Ga2TeSe in P-6m2; PBE0@PBE; calculated largest gap near E_F 1.410 eV; calculated ε(lowest unoccupied) − ε(highest occupied) 1.410 eV; vs experiment: GaTe0.5Se0.5 (alloy, monoclinic, C2/m): band gap = 1.8 eV (nanostructure, photoluminescence)
Ni2SiGe in Pmc2_1, (010)-oriented surface, 11.5-Å-thick slab; PET-OMat-S (machine-learned potential); surface energy γ 1.79 J m⁻²